Computed values

rhombohedral Y3Sc3Al2N8 [R3m] was studied in DFT-LDA (remark: doubtful: the gap is so narrow that the bands may be crossed or inverted), where its computed band gap equals 0.02 eV.

tetragonal Ag2CuAlTe4 [I-4] (keeping the Ag2CuAlSe4 lattice) was studied in r²SCAN, where its computed band gap equals 0.00 eV.

tetragonal Tl2VI5Br [I4mm] (keeping the Cs2VI5Br lattice) was studied in r²SCAN, where its computed band gap equals 0.23 eV.

trigonal W2MoVTe8 [P3m1] was studied in HSE, where its computed band gap equals 0.51 eV.

monoclinic manganese tellurite [P21/c] was studied in MS2 (remark: not the ground state), where its computed band gap equals 1.42 eV.

Within vdW-DF2, monoclinic NbSn2PtSe8 [P2/m] (keeping the NbSn2PtS8 lattice) is found to have a computed band gap of 0.00 eV.

cubic zinc oxide [Pm-3m] was studied in HSE (remark: doubtful), where its computed band gap equals 0.80 eV. In experiments on ZnO (phase not stated), the band gap is 3.4 eV (intrinsic, undoped).

Cd3Mg3Se2Te4 [Cm] was studied in HSE, where its computed band gap equals 2.23 eV.

tetragonal gadolinium cuprate [I4/mmm] (-0.8% axial strain in the [100] direction) was studied in HSE, where its computed band gap equals 0.00 eV. As measured, unstrained Gd2CuO4 (I4/mmm) has an optical gap of 1.36 eV.

Within r²SCANh, Hf2SnS5Se [P3m1] (-3% biaxial strain in the (0001) plane) is found to have a computed band gap of 0.92 eV.

ZrTiGeSi3 [C2] was studied in r²SCAN, where its computed band gap equals 0.00 eV.

Within r²SCAN0, monoclinic Ba2Mg2PBiO [Cm] is found to have a computed band gap of 2.22 eV.

rhombohedral BiVCl6 [R-3] was studied in r²SCAN, where its computed band gap equals 0.72 eV.

Within MGGAC, gahnite (zinc aluminate) (+3% shear deformation between [001] and [110]) is found to have a computed band gap of 4.88 eV.

TiWPt2Al4 [Pmm2] was studied in HSE, where its computed band gap equals 0.00 eV.

Within GGA-PBEsol, orthorhombic ZrNb3WN5 [Imm2] is found to have a computed band gap of 0.00 eV.

Within HISS, tetragonal Fe2PtMnNi4 [P4/mmm] is found to have a computed band gap of 0.00 eV.

tetragonal Fr2CuCl5 [P4/mmm] (biaxial ε∥ = +1.5%, (001) plane) was studied in HSE, where its computed band gap equals 0.00 eV.

Within HSE, orthorhombic Hf2OF5 [Immm] is found to have a computed band gap of 0.00 eV.

Within GGA-PBEsol, rhombohedral Ta5Pb2C3 [R-3m] (keeping the Ta5Al2C3 lattice) is found to have a computed band gap of 0.00 eV.

Within vdW-DF3-opt1, hexagonal Ti4PbSn [P-6m2] is found to have a computed band gap of 0.00 eV.

tetragonal Co6ZnGe [P4/mmm] (ferromagnetic) was studied in mTASK, where its computed band gap equals 0.00 eV.

Within r²SCAN+rVV10, monoclinic Ru4NiAl5 [C2/m] (+3% axial strain in the [010] direction) is found to have a computed band gap of 0.00 eV.

rhombohedral silver(I) arsenate [R3c] was studied in PBEsol+D3(BJ) (remark: doubtful: the gap is so narrow that the bands may be crossed or inverted), where its computed band gap equals 0.05 eV. Measurements on Ag3AsO4 (P-43n) find a band gap of 1.6 eV (powder).